Relaxed structures from a DFT study of Ni on Si's site in ZrSiO4 (I41/amd)

They can include metastable forms and reference structures, such as a clean host or a free molecule. Learned potentials proposed many of the starting structures, and made any amorphous part.

A periodic cell (NiO64Si15Zr16, charge +1, net moment 1 μB), relaxed in HSE06 with forces of up to 0.16 eV/Å left:
96
Lattice="6.6226 -6.6226 5.988 6.6226 6.6226 5.988 -6.6226 -6.6226 5.988" pbc="T T T"
O -1.215 -1.631 2.653
O 1.201 -1.632 2.652
Si -0.007 -1.643 3.743
Zr 3.37 1.656 3.735
O 3.302 -2.866 4.154
O 3.309 -0.431 4.162
O -0.007 -2.869 4.807
O -0.006 -0.436 4.83
Zr -0.007 -4.967 5.236
Si 3.307 -1.653 5.235
O -4.537 -4.969 5.639
O 4.525 -4.966 5.643
O -2.104 -4.967 5.665
O 2.091 -4.967 5.663
O 2.103 1.656 5.653
O 4.534 1.656 5.657
O 2.094 -1.658 6.317
O 4.528 -1.651 6.309
Si -3.331 -4.967 6.728
Si 3.317 -4.967 6.728
Zr -0.007 -1.665 6.727
Zr 6.616 -1.589 6.735
Si 3.314 1.656 6.735
Zr 6.616 4.901 6.735
O 6.615 -6.153 7.041
O 6.626 -3.78 7.041
O -0.006 -6.183 7.147
O -0.006 -3.751 7.147
O 6.615 0.45 7.157
O 6.615 2.862 7.157
O -3.344 -6.174 7.819
O 3.327 -6.175 7.818
O -3.343 -3.759 7.818
O 3.329 -3.759 7.819
O 3.315 0.44 7.81
O 3.315 2.871 7.81
Zr -3.318 -8.279 8.23
Zr 3.304 -8.279 8.229
Si -0.007 -4.967 8.213
Ni 6.614 -4.966 8.23
Zr 3.304 -1.655 8.23
Si 6.616 1.656 8.246
O -1.223 -8.266 8.649
O 1.209 -8.268 8.649
O -1.223 -1.667 8.648
O 1.209 -1.667 8.649
O 5.408 -1.681 8.639
O 7.824 -1.678 8.641
O -1.214 -4.967 9.301
O 1.199 -4.967 9.303
O 5.4 1.656 9.312
O 7.831 1.656 9.312
O 5.428 -4.973 9.418
O 7.801 -4.963 9.418
Si -0.007 -8.268 9.723
Zr 3.238 -4.967 9.724
Si -0.007 -1.665 9.724
Si 6.616 -1.668 9.731
Zr 3.314 1.656 9.732
Zr 9.917 1.656 9.733
O 3.307 -9.489 10.143
O 3.299 -7.054 10.15
O 9.933 -2.879 10.149
O 3.308 -0.445 10.142
O 9.925 -0.444 10.143
O 3.299 -2.88 10.15
O -0.008 -9.479 10.806
O -0.007 -7.048 10.801
O -0.007 -2.885 10.802
O 6.614 -2.875 10.818
O -0.008 -0.455 10.806
O 6.615 -0.442 10.795
Zr -0.006 -11.59 11.149
Si 3.302 -8.275 11.224
Zr -0.008 -4.967 11.223
Si 3.302 -1.658 11.223
Si 9.93 -1.658 11.224
Zr 6.615 -4.967 11.297
O 2.074 -4.967 11.646
O 4.504 -4.967 11.641
O 2.08 -8.272 12.297
O 4.515 -8.28 12.304
O 2.08 -1.661 12.297
O 4.514 -1.652 12.305
O 8.716 -1.654 12.304
O 11.151 -1.661 12.298
Si 3.294 -4.967 12.724
Zr 6.616 -1.646 12.715
O 6.615 -3.75 13.15
O 6.615 -6.183 13.15
O 3.293 -6.182 13.799
O 3.293 -3.751 13.799
Zr 3.305 -8.277 14.218
Si 6.615 -4.967 14.218
O 5.399 -4.966 15.285
O 7.832 -4.967 15.285

A periodic cell (NiO64Si15Zr16, net moment 2 μB), relaxed in HSE06 with forces of up to 0.15 eV/Å left:
96
Lattice="6.6226 -6.6226 5.988 6.6226 6.6226 5.988 -6.6226 -6.6226 5.988" pbc="T T T"
O -1.199 -1.613 2.647
O 1.225 -1.653 2.677
Si 0.002 -1.647 3.744
Zr 3.327 1.64 3.754
O 3.318 -2.879 4.172
O 3.332 -0.448 4.16
O -0.007 -2.875 4.809
O -0.042 -0.453 4.842
Zr -0.001 -4.967 5.239
Si 3.31 -1.658 5.241
O 4.515 -5.01 5.637
O -4.514 -4.925 5.637
O -2.092 -4.961 5.671
O 2.093 -4.975 5.67
O 2.109 1.66 5.685
O 4.539 1.651 5.665
O 2.088 -1.65 6.308
O 4.52 -1.636 6.32
Si -3.32 -4.969 6.736
Si 3.321 -4.966 6.735
Zr -0.01 -1.66 6.732
Zr 6.609 -1.64 6.725
Si 3.327 1.659 6.749
Zr 6.639 4.951 6.726
O 6.789 -6.188 7.022
O 6.456 -3.747 7.022
O 0.003 -6.182 7.152
O -0.002 -3.753 7.152
O 6.62 0.441 7.162
O 6.626 2.869 7.162
O -3.314 -6.192 7.804
O 3.355 -6.166 7.833
O -3.355 -3.768 7.833
O 3.315 -3.743 7.804
O 3.323 0.444 7.825
O 3.336 2.88 7.818
Zr -3.307 -8.284 8.232
Zr 3.321 -8.27 8.236
Si 0 -4.967 8.227
Ni 6.623 -4.967 8.234
Zr 3.307 -1.651 8.234
Si 6.623 1.655 8.241
O -1.211 -8.268 8.643
O 1.226 -8.254 8.649
O -1.225 -1.681 8.65
O 1.212 -1.667 8.643
O 7.822 -1.7 8.635
O 5.399 -1.659 8.664
O -1.214 -4.971 9.306
O 1.215 -4.964 9.306
O 5.407 1.657 9.315
O 7.838 1.653 9.316
O 7.843 -5.134 9.446
O 5.403 -4.801 9.446
Si 0.004 -8.264 9.719
Zr 3.296 -4.952 9.745
Si -0.004 -1.671 9.718
Si 6.621 -1.665 9.733
Zr 9.93 1.646 9.733
Zr 3.316 1.665 9.736
O 3.326 -9.479 10.14
O 3.292 -2.864 10.147
O 9.92 -0.456 10.14
O 3.316 -7.05 10.159
O 9.93 -2.885 10.159
O 3.306 -0.432 10.16
O 0.005 -9.482 10.782
O -0.004 -7.052 10.802
O 0.004 -2.883 10.802
O 6.665 -2.86 10.83
O -0.005 -0.454 10.782
O 6.631 -0.437 10.797
Zr 0.001 -11.59 11.19
Si 3.306 -8.273 11.228
Zr 0.001 -4.968 11.228
Si 3.314 -1.654 11.228
Si 9.94 -1.662 11.228
Zr 6.623 -4.968 11.266
O 2.084 -4.963 11.654
O 4.515 -4.972 11.674
O 2.083 -8.283 12.296
O 4.512 -8.293 12.316
O 2.103 -1.676 12.307
O 4.536 -1.662 12.296
O 11.163 -1.652 12.297
O 8.735 -1.642 12.316
Si 3.297 -4.971 12.737
Zr 6.631 -1.652 12.72
O 6.619 -6.189 13.156
O 6.627 -3.746 13.156
O 3.287 -6.193 13.806
O 3.301 -3.756 13.812
Zr 3.302 -8.288 14.22
Si 6.623 -4.967 14.222
O 5.402 -4.971 15.288
O 7.844 -4.964 15.288

A periodic cell (NiO64Si15Zr16, charge -1, net moment 3 μB), relaxed in HSE06:
96
Lattice="6.6226 -6.6226 5.988 6.6226 6.6226 5.988 -6.6226 -6.6226 5.988" pbc="T T T"
O -1.217 -1.637 2.666
O 1.218 -1.637 2.668
Si 0 -1.65 3.737
Zr 3.294 1.655 3.779
O 3.31 -2.871 4.166
O 3.324 -0.444 4.166
O 0 -2.877 4.806
O -0.001 -0.458 4.838
Zr 0 -4.967 5.24
Si 3.312 -1.656 5.24
O -4.509 -4.966 5.641
O 4.51 -4.969 5.641
O -2.09 -4.967 5.674
O 2.091 -4.968 5.673
O 2.109 1.655 5.732
O 4.541 1.655 5.677
O 2.097 -1.657 6.313
O 4.524 -1.644 6.314
Si -3.317 -4.968 6.742
Si 3.318 -4.967 6.742
Zr 0 -1.659 6.725
Zr 6.623 -1.674 6.699
Zr 6.623 4.985 6.7
Si 3.337 1.655 6.768
O 6.624 -6.248 6.985
O 6.622 -3.687 6.985
O 0 -6.18 7.149
O 0.001 -3.755 7.149
O 6.623 0.439 7.164
O 6.623 2.872 7.165
O -3.33 -6.186 7.812
O 3.331 -6.185 7.813
O -3.331 -3.75 7.813
O 3.331 -3.749 7.812
O 3.342 0.435 7.837
O 3.342 2.876 7.836
Zr -3.319 -8.27 8.234
Zr 3.32 -8.27 8.235
Si 0 -4.968 8.233
Ni 6.623 -4.967 8.234
Zr 3.32 -1.664 8.234
Si 6.623 1.655 8.235
O -1.22 -8.249 8.631
O 1.221 -8.248 8.632
O -1.22 -1.687 8.632
O 1.22 -1.687 8.631
O 5.405 -1.675 8.655
O 7.84 -1.676 8.654
O -1.216 -4.967 9.304
O 1.217 -4.968 9.303
O 5.41 1.655 9.319
O 7.836 1.656 9.319
O 5.342 -4.967 9.483
O 7.904 -4.969 9.483
Si 0 -8.254 9.7
Si 0 -1.682 9.7
Si 6.623 -1.662 9.726
Zr 3.314 1.655 9.743
Zr 9.933 1.655 9.742
Zr 3.329 -4.967 9.768
O 3.314 -9.493 10.153
O 3.301 -7.066 10.155
O 3.3 -2.868 10.154
O 9.945 -2.868 10.155
O 3.313 -0.441 10.155
O 9.932 -0.442 10.153
O 0 -9.482 10.735
O 0.001 -0.453 10.735
O 0 -7.05 10.79
O 0 -2.885 10.79
O 6.624 -2.854 10.826
O 6.624 -0.435 10.794
Zr 0 -11.59 11.219
Si 3.312 -8.279 11.228
Zr 0.001 -4.968 11.228
Zr 6.623 -4.967 11.237
Si 3.311 -1.656 11.228
Si 9.935 -1.656 11.228
O 2.083 -4.967 11.666
O 4.515 -4.967 11.721
O 2.099 -8.268 12.301
O 4.526 -8.281 12.302
O 2.1 -1.668 12.302
O 4.526 -1.655 12.301
O 8.72 -1.653 12.302
O 11.147 -1.667 12.301
Zr 6.623 -1.654 12.714
Si 3.286 -4.968 12.756
O 6.623 -6.194 13.16
O 6.624 -3.741 13.16
O 3.281 -6.188 13.824
O 3.281 -3.747 13.825
Zr 3.303 -8.288 14.221
Si 6.623 -4.967 14.222
O 5.397 -4.968 15.284
O 7.85 -4.967 15.284

A periodic cell (NiO64Si15Zr16, charge -2, net moment 2 μB), relaxed in HSE06:
96
Lattice="6.6226 -6.6226 5.988 6.6226 6.6226 5.988 -6.6226 -6.6226 5.988" pbc="T T T"
O -1.221 -1.627 2.673
O 1.221 -1.622 2.677
Si -0.001 -1.647 3.738
Zr 3.268 1.647 3.815
O 3.308 -2.875 4.169
O 3.337 -0.453 4.168
O -0.001 -2.886 4.798
O -0.011 -0.484 4.867
Zr -0.001 -4.97 5.239
Si 3.309 -1.66 5.24
O -4.507 -4.963 5.64
O 4.488 -4.979 5.618
O -2.093 -4.966 5.683
O 2.084 -4.969 5.682
O 4.552 1.655 5.691
O 2.117 1.665 5.796
O 2.095 -1.662 6.312
O 4.516 -1.632 6.311
Si -3.324 -4.971 6.749
Si 3.321 -4.97 6.743
Zr -0.002 -1.664 6.725
Zr 6.616 -1.691 6.662
Zr 6.621 5.053 6.691
Si 3.361 1.658 6.793
O 6.605 -6.24 6.937
O 6.547 -3.646 6.877
O 0 -6.179 7.141
O 0 -3.759 7.145
O 6.623 0.445 7.167
O 6.625 2.886 7.172
O -3.33 -6.193 7.809
O 3.337 -6.189 7.808
O -3.355 -3.754 7.818
O 3.348 -3.748 7.805
O 3.365 0.433 7.855
O 3.37 2.881 7.857
Zr -3.324 -8.267 8.234
Zr 3.327 -8.264 8.233
Si 0.007 -4.97 8.236
Ni 6.689 -4.877 8.236
Zr 3.325 -1.669 8.234
Si 6.621 1.665 8.232
O -1.222 -8.223 8.61
O 1.226 -8.218 8.609
O -1.225 -1.704 8.623
O 1.222 -1.702 8.622
O 7.837 -1.697 8.649
O 5.398 -1.677 8.657
O -1.212 -4.967 9.3
O 1.228 -4.965 9.297
O 5.411 1.655 9.326
O 7.832 1.654 9.323
O 5.344 -5.004 9.538
O 7.938 -5.06 9.582
Si 0.003 -8.228 9.672
Si -0.001 -1.693 9.688
Si 6.62 -1.669 9.718
Zr 3.311 1.655 9.75
Zr 9.927 1.652 9.744
Zr 3.392 -4.971 9.781
O 3.312 -9.494 10.158
O 3.298 -7.073 10.157
O 3.301 -2.866 10.152
O 9.943 -2.87 10.156
O 3.309 -0.442 10.16
O 9.925 -0.448 10.151
O 0.009 -9.471 10.667
O -0.001 -0.452 10.695
O 0 -7.037 10.776
O 0.001 -2.885 10.784
O 6.628 -2.857 10.821
O 6.624 -0.44 10.786
Zr -0.015 -11.586 11.229
Si 3.31 -8.281 11.229
Zr 0.01 -4.953 11.229
Zr 6.626 -4.988 11.227
Si 3.31 -1.659 11.228
Si 9.933 -1.659 11.227
O 2.081 -4.967 11.672
O 4.514 -4.967 11.764
O 2.099 -8.269 12.299
O 4.52 -8.29 12.306
O 2.103 -1.667 12.303
O 4.526 -1.66 12.295
O 8.719 -1.657 12.297
O 11.142 -1.668 12.299
Zr 6.624 -1.659 12.703
Si 3.273 -4.968 12.769
O 6.621 -6.203 13.172
O 6.622 -3.733 13.169
O 3.262 -6.193 13.833
O 3.264 -3.746 13.836
Zr 3.295 -8.295 14.223
Si 6.624 -4.966 14.222
O 5.387 -4.969 15.272
O 7.857 -4.969 15.275

A periodic cell (NiO64Si15Zr16, charge -3, net moment 1 μB), relaxed in HSE06 with forces of up to 0.13 eV/Å left:
96
Lattice="6.6226 -6.6226 5.988 6.6226 6.6226 5.988 -6.6226 -6.6226 5.988" pbc="T T T"
O -1.21 -1.621 2.655
O 1.242 -1.647 2.696
Si 0 -1.644 3.729
Zr 3.24 1.64 3.816
O 3.324 -2.888 4.187
O 3.359 -0.468 4.156
O -0.006 -2.882 4.793
O -0.06 -0.479 4.853
Zr -0.001 -4.968 5.239
Si 3.309 -1.659 5.24
O 4.488 -5.028 5.626
O -4.493 -4.911 5.631
O -2.088 -4.962 5.687
O 2.086 -4.974 5.686
O 4.554 1.653 5.699
O 2.116 1.697 5.81
O 2.079 -1.644 6.292
O 4.5 -1.609 6.324
Zr -0.012 -1.652 6.717
Zr 6.609 -1.729 6.663
Zr 6.636 5.048 6.667
Si -3.325 -4.969 6.752
Si 3.324 -4.967 6.75
Si 3.363 1.668 6.795
O 6.797 -6.297 6.885
O 6.423 -3.63 6.875
O 0.003 -6.178 7.14
O -0.002 -3.758 7.14
O 6.613 0.438 7.171
O 6.633 2.874 7.171
O -3.317 -6.21 7.786
O 3.347 -6.177 7.824
O -3.347 -3.758 7.826
O 3.321 -3.726 7.784
O 3.355 0.443 7.86
O 3.383 2.891 7.86
Zr -3.318 -8.272 8.232
Zr 3.337 -8.254 8.235
Si 0.001 -4.968 8.237
Ni 6.653 -4.938 8.234
Zr 3.319 -1.664 8.234
Si 6.623 1.656 8.231
O -1.212 -8.235 8.608
O 1.236 -8.207 8.608
O -1.236 -1.726 8.609
O 1.213 -1.701 8.608
O 7.832 -1.692 8.642
O 5.381 -1.662 8.682
O -1.217 -4.977 9.297
O 1.219 -4.957 9.296
O 5.412 1.657 9.327
O 7.833 1.652 9.328
O 7.961 -5.168 9.593
O 5.293 -4.794 9.583
Si 0.013 -8.228 9.672
Si -0.012 -1.706 9.673
Si 6.621 -1.671 9.716
Zr 9.939 1.644 9.749
Zr 3.393 -4.955 9.801
Zr 3.306 1.666 9.753
O 3.326 -9.484 10.148
O 3.27 -2.847 10.145
O 9.918 -0.453 10.147
O 3.314 -7.068 10.16
O 9.931 -2.867 10.16
O 3.298 -0.425 10.175
O 0.042 -9.474 10.658
O -0.038 -0.46 10.66
O -0.002 -7.036 10.768
O 0.001 -2.898 10.769
O 6.679 -2.838 10.837
O 6.629 -0.433 10.781
Si 3.311 -8.279 11.228
Zr 0.003 -4.966 11.227
Zr 6.623 -4.971 11.173
Si 3.314 -1.654 11.228
Si 9.934 -1.657 11.228
Zr -0.002 -11.59 11.283
O 2.07 -4.966 11.687
O 4.509 -5.006 11.796
O 2.1 -8.282 12.295
O 4.515 -8.296 12.309
O 2.12 -1.698 12.31
O 4.543 -1.669 12.281
O 11.144 -1.653 12.296
O 8.73 -1.641 12.308
Zr 6.633 -1.662 12.704
Si 3.262 -4.979 12.783
O 6.624 -6.207 13.173
O 6.623 -3.728 13.173
O 3.242 -6.204 13.846
O 3.267 -3.754 13.847
Zr 3.286 -8.304 14.221
Si 6.623 -4.967 14.222
O 5.384 -4.967 15.271
O 7.862 -4.968 15.271

A periodic cell (NiO64Si15Zr16, charge -4), relaxed in HSE06 with forces of up to 0.11 eV/Å left:
96
Lattice="6.6226 -6.6226 5.988 6.6226 6.6226 5.988 -6.6226 -6.6226 5.988" pbc="T T T"
O -1.231 -1.653 2.671
O 1.232 -1.65 2.672
Si 0 -1.665 3.721
Zr 3.362 1.649 3.831
O 3.304 -2.888 4.177
O 3.365 -0.476 4.163
O 0.001 -2.899 4.779
O -0.004 -0.492 4.831
Zr 0 -4.973 5.228
Si 3.31 -1.67 5.241
O -4.486 -4.976 5.66
O -2.08 -4.97 5.651
O 2.08 -4.975 5.65
O 4.487 -4.971 5.66
O 4.571 1.65 5.747
O 2.114 1.653 5.735
O 4.509 -1.662 6.321
O 2.087 -1.643 6.298
Si -3.287 -4.974 6.75
Si 3.287 -4.973 6.75
Zr 6.623 -1.759 6.681
Zr 0 -1.602 6.733
Zr 6.623 5.06 6.682
Si 3.309 1.651 6.777
O 6.618 -6.289 6.93
O 6.629 -3.655 6.931
O 0 -6.189 7.138
O 0.001 -3.757 7.136
O 6.623 0.428 7.175
O 6.623 2.873 7.176
O -3.222 -6.221 7.768
O 3.23 -6.218 7.771
O -3.233 -3.729 7.773
O 3.225 -3.726 7.769
O 3.326 0.426 7.848
O 3.329 2.874 7.849
Zr -3.314 -8.263 8.232
Zr 3.315 -8.262 8.232
Si 0 -4.972 8.216
Zr 3.314 -1.684 8.232
Si 6.623 1.65 8.229
Ni 6.623 -4.965 8.418
O -1.227 -8.214 8.631
O 1.229 -8.212 8.633
O -1.229 -1.739 8.634
O 1.228 -1.738 8.632
O 5.391 -1.671 8.66
O 7.854 -1.668 8.659
O -1.192 -4.97 9.304
O 1.193 -4.972 9.304
O 5.053 -4.962 9.327
O 8.193 -4.998 9.328
O 5.405 1.649 9.309
O 7.841 1.649 9.309
Si 0 -8.233 9.687
Si 0 -1.713 9.687
Si 6.623 -1.657 9.708
Zr 9.954 1.65 9.744
Zr 3.292 1.65 9.744
Zr 3.261 -4.973 9.819
O 3.318 -9.509 10.165
O 3.268 -7.097 10.151
O 3.264 -2.848 10.151
O 9.974 -2.849 10.151
O 3.318 -0.436 10.165
O 9.93 -0.436 10.165
O -0.001 -9.475 10.686
Zr 6.623 -4.972 10.696
O 0.001 -0.469 10.683
O -0.001 -7.039 10.783
O 0.001 -2.905 10.786
O 6.627 -2.83 10.819
O 6.622 -0.424 10.769
Si 3.314 -8.292 11.229
Si 3.313 -1.654 11.229
Si 9.932 -1.654 11.229
Zr 0 -11.595 11.315
Zr 0 -4.972 11.263
O 2.052 -4.973 11.734
O 4.509 -4.975 11.723
O 2.114 -8.28 12.307
O 4.535 -8.27 12.289
O 2.113 -1.662 12.308
O 4.536 -1.68 12.286
O 8.711 -1.675 12.289
O 11.133 -1.666 12.306
Zr 6.623 -1.722 12.721
Si 3.314 -4.974 12.765
O 6.623 -6.279 13.298
O 6.623 -3.673 13.287
O 3.296 -6.197 13.837
O 3.295 -3.749 13.836
Zr 3.308 -8.306 14.22
Si 6.623 -4.973 14.233
O 5.387 -4.97 15.311
O 7.859 -4.969 15.311

A periodic cell (NiO64Si15Zr16, charge +2, net moment 2 μB), relaxed in HSE06 with forces of up to 0.19 eV/Å left:
96
Lattice="6.6226 -6.6226 5.988 6.6226 6.6226 5.988 -6.6226 -6.6226 5.988" pbc="T T T"
O -1.207 -1.63 2.658
O 1.207 -1.629 2.659
Si 0 -1.643 3.749
Zr 3.381 1.655 3.745
O 3.308 -2.866 4.159
O 3.315 -0.433 4.166
O 0.001 -2.871 4.812
O -0.001 -0.437 4.836
Zr 0.001 -4.968 5.238
Si 3.315 -1.653 5.241
O -4.532 -4.968 5.646
O 4.532 -4.967 5.645
O -2.097 -4.967 5.667
O 2.098 -4.968 5.667
O 2.109 1.656 5.659
O 4.542 1.655 5.663
O 2.1 -1.66 6.32
O 4.536 -1.653 6.314
Si -3.324 -4.968 6.731
Si 3.325 -4.967 6.731
Zr 0 -1.661 6.733
Zr 6.623 -1.588 6.735
Si 3.323 1.655 6.739
Zr 6.623 4.899 6.738
O 6.623 -6.155 7.041
O 6.621 -3.778 7.042
O 0.001 -6.183 7.152
O 0.001 -3.752 7.151
O 6.623 0.449 7.161
O 6.623 2.862 7.162
O -3.335 -6.175 7.822
O 3.338 -6.174 7.822
O -3.339 -3.761 7.823
O 3.338 -3.761 7.823
O 3.324 0.439 7.813
O 3.325 2.872 7.813
Zr -3.313 -8.278 8.232
Zr 3.314 -8.278 8.235
Si 0 -4.967 8.221
Ni 6.624 -4.967 8.234
Zr 3.313 -1.657 8.231
Si 6.623 1.655 8.249
O 5.416 -1.681 8.646
O 7.83 -1.682 8.645
O -1.216 -8.266 8.655
O 1.217 -8.265 8.655
O -1.217 -1.669 8.655
O 1.218 -1.669 8.656
O -1.208 -4.967 9.306
O 1.209 -4.967 9.306
O 5.406 1.655 9.316
O 7.84 1.655 9.316
O 5.435 -4.968 9.426
O 7.813 -4.978 9.426
Si 0.001 -8.266 9.729
Zr 3.244 -4.968 9.732
Si 0 -1.667 9.729
Si 6.623 -1.67 9.737
Zr 3.317 1.656 9.736
Zr 9.928 1.655 9.735
O 3.315 -9.489 10.148
O 3.315 -0.446 10.148
O 9.931 -0.446 10.148
O 3.309 -7.055 10.154
O 3.308 -2.879 10.153
O 9.937 -2.88 10.153
O 0.001 -9.481 10.808
O 0 -7.047 10.805
O 0 -2.885 10.806
O 6.625 -2.878 10.821
O 0 -0.454 10.809
O 6.623 -0.443 10.801
Zr 0 -11.589 11.148
Si 3.308 -8.275 11.228
Zr -0.001 -4.967 11.226
Si 3.309 -1.659 11.228
Si 9.937 -1.659 11.228
Zr 6.623 -4.97 11.308
O 4.514 -4.967 11.647
O 2.081 -4.967 11.65
O 2.087 -8.275 12.302
O 4.522 -8.284 12.308
O 2.087 -1.659 12.301
O 4.524 -1.653 12.307
O 8.724 -1.653 12.308
O 11.158 -1.659 12.302
Si 3.3 -4.967 12.726
Zr 6.623 -1.65 12.72
O 6.623 -6.187 13.158
O 6.624 -3.747 13.158
O 3.299 -6.184 13.8
O 3.299 -3.751 13.8
Zr 3.311 -8.279 14.221
Si 6.623 -4.967 14.222
O 5.403 -4.966 15.286
O 7.843 -4.967 15.286

A periodic cell (NiO64Si15Zr16, charge +1, net moment 3 μB), relaxed in HSE06 with forces of up to 0.20 eV/Å left:
96
Lattice="6.6226 -6.6226 5.988 6.6226 6.6226 5.988 -6.6226 -6.6226 5.988" pbc="T T T"
O 1.196 -1.604 2.642
O -1.222 -1.652 2.67
Si -0.003 -1.642 3.744
Zr 3.372 1.671 3.751
O 3.302 -2.856 4.152
O 3.307 -0.425 4.171
O 0.009 -2.867 4.811
O 0.036 -0.431 4.83
Zr -0.001 -4.967 5.237
Si 3.318 -1.65 5.241
O 4.536 -4.932 5.649
O -4.536 -5.003 5.65
O -2.1 -4.976 5.67
O 2.101 -4.96 5.669
O 2.11 1.652 5.669
O 4.543 1.659 5.664
O 2.111 -1.666 6.328
O 4.544 -1.661 6.309
Si -3.325 -4.965 6.737
Si 3.326 -4.97 6.736
Zr 0.008 -1.667 6.731
Zr 6.64 -1.595 6.729
Si 3.324 1.651 6.745
Zr 6.609 4.905 6.729
O 6.423 -6.169 7.049
O 6.822 -3.766 7.049
O -0.001 -6.182 7.149
O 0.003 -3.753 7.149
O 6.625 0.447 7.163
O 6.62 2.863 7.163
O -3.362 -6.163 7.839
O 3.315 -6.19 7.81
O 3.363 -3.773 7.839
O -3.315 -3.745 7.81
O 3.333 0.432 7.815
O 3.321 2.865 7.821
Zr -3.318 -8.273 8.231
Zr 3.305 -8.287 8.236
Si 0 -4.967 8.219
Ni 6.623 -4.967 8.234
Zr 3.319 -1.662 8.236
Si 6.623 1.655 8.249
O 1.21 -8.269 8.646
O -1.21 -1.666 8.646
O 5.428 -1.708 8.629
O -1.222 -8.257 8.652
O 1.223 -1.678 8.651
O 7.846 -1.661 8.659
O -1.207 -4.965 9.306
O 1.208 -4.97 9.305
O 5.407 1.653 9.318
O 7.838 1.658 9.318
O 5.421 -5.168 9.418
O 7.824 -4.768 9.419
Si -0.003 -8.267 9.723
Zr 3.251 -4.983 9.742
Si 0.004 -1.668 9.722
Si 6.626 -1.67 9.732
Zr 3.324 1.646 9.737
Zr 9.923 1.664 9.733
O 3.297 -7.065 10.15
O 9.949 -2.869 10.15
O 3.322 -0.455 10.14
O 3.304 -9.503 10.158
O 3.317 -2.889 10.16
O 9.942 -0.433 10.158
O -0.002 -9.48 10.798
O 0.004 -7.048 10.803
O -0.004 -2.887 10.803
O 6.588 -2.881 10.817
O 0.002 -0.455 10.798
O 6.615 -0.445 10.798
Zr 0.001 -11.59 11.152
Si 3.315 -8.281 11.227
Zr 0.002 -4.967 11.23
Si 3.306 -1.662 11.228
Si 9.931 -1.654 11.228
Zr 6.622 -4.967 11.304
O 2.081 -4.971 11.653
O 4.514 -4.965 11.658
O 2.099 -8.264 12.305
O 4.535 -8.271 12.298
O 2.078 -1.651 12.295
O 8.711 -1.664 12.299
O 11.147 -1.671 12.306
O 4.513 -1.646 12.315
Si 3.3 -4.964 12.733
Zr 6.614 -1.646 12.717
O 6.627 -6.186 13.155
O 6.62 -3.749 13.155
O 3.303 -6.178 13.809
O 3.29 -3.744 13.804
Zr 3.318 -8.271 14.22
Si 6.623 -4.967 14.222
O 5.405 -4.963 15.289
O 7.841 -4.971 15.289

A periodic cell (NiO64Si15Zr16, charge +1, net moment 5 μB), relaxed in HSE06 with forces of up to 0.16 eV/Å left:
96
Lattice="6.6226 -6.6226 5.988 6.6226 6.6226 5.988 -6.6226 -6.6226 5.988" pbc="T T T"
O -1.213 -1.644 2.657
O 1.213 -1.644 2.657
Si 0 -1.643 3.737
Zr 3.388 1.655 3.762
O 3.315 -2.87 4.165
O 3.32 -0.437 4.166
O 0.001 -2.859 4.816
O 0.001 -0.417 4.808
Zr 0 -4.967 5.241
Si 3.313 -1.655 5.241
O -4.551 -4.968 5.672
O -2.108 -4.968 5.664
O 2.109 -4.967 5.663
O 4.552 -4.968 5.671
O 2.105 1.655 5.676
O 4.543 1.655 5.671
O 2.095 -1.653 6.315
O 4.533 -1.648 6.314
Si -3.324 -4.968 6.742
Si 3.325 -4.967 6.741
Zr -0.001 -1.664 6.735
Zr 6.624 -1.581 6.715
Si 3.319 1.655 6.75
Zr 6.624 4.891 6.717
O 0.001 -6.182 7.146
O 6.622 -6.243 7.089
O 0 -3.753 7.146
O 6.623 -3.692 7.089
O 6.623 0.453 7.163
O 6.623 2.857 7.163
O -3.324 -6.181 7.823
O 3.324 -6.18 7.822
O -3.324 -3.754 7.822
O 3.325 -3.755 7.823
O 3.326 0.439 7.822
O 3.325 2.871 7.822
Zr -3.31 -8.279 8.231
Zr 3.311 -8.279 8.236
Si 0 -4.967 8.215
Ni 6.623 -4.967 8.234
Zr 3.31 -1.656 8.232
Si 6.623 1.656 8.253
O -1.216 -8.265 8.647
O 1.216 -8.265 8.646
O -1.216 -1.67 8.646
O 1.217 -1.67 8.646
O 5.411 -1.668 8.645
O 7.836 -1.668 8.645
O -1.203 -4.968 9.304
O 1.204 -4.967 9.304
O 5.409 1.655 9.322
O 7.837 1.655 9.323
O 5.347 -4.969 9.379
O 7.899 -4.968 9.379
Si 0.001 -8.271 9.719
Si 0 -1.664 9.718
Si 6.623 -1.67 9.726
Zr 3.318 1.656 9.735
Zr 9.928 1.656 9.733
Zr 3.235 -4.968 9.752
O 3.308 -9.495 10.154
O 3.303 -7.057 10.154
O 3.304 -2.876 10.154
O 9.942 -2.876 10.154
O 3.309 -0.441 10.152
O 9.937 -0.44 10.153
O 0.001 -9.486 10.791
O 0 -7.047 10.797
O 0 -2.887 10.797
O 6.623 -2.896 10.796
O 6.623 -0.453 10.804
O 0 -0.45 10.791
Zr 0.001 -11.59 11.164
Si 3.31 -8.277 11.228
Zr 0.001 -4.967 11.226
Si 3.31 -1.658 11.228
Si 9.936 -1.658 11.228
Zr 6.623 -4.969 11.292
O 2.08 -4.967 11.659
O 4.519 -4.968 11.664
O 2.091 -8.27 12.302
O 4.528 -8.275 12.302
O 2.09 -1.664 12.301
O 4.528 -1.659 12.302
O 8.719 -1.659 12.303
O 11.154 -1.664 12.302
Si 3.304 -4.967 12.738
Zr 6.622 -1.648 12.723
O 6.623 -6.181 13.147
O 6.623 -3.754 13.147
O 3.298 -6.184 13.81
O 3.298 -3.751 13.81
Zr 3.313 -8.278 14.22
Si 6.623 -4.967 14.221
O 5.41 -4.967 15.297
O 7.836 -4.968 15.296
